At the PW91 level, orthorhombic Ag$_3$Sb [Pmm2, no. 25] (-1% (100) biaxial strain) shows a density of states within about 0.2 eV of the Fermi energy of 0.288 states/eV per atom and an average electron speed at the Fermi level of 8.996 10⁵ m/s.
At the DFT-PBE level, triclinic MnNaO$_2$ [P$\bar{1}$, no. 2] shows a volume of 11.3 Å^3/atom. As measured, MnNaO2 (C2/m) has a volume of 10.70 Å³/atom (diffraction).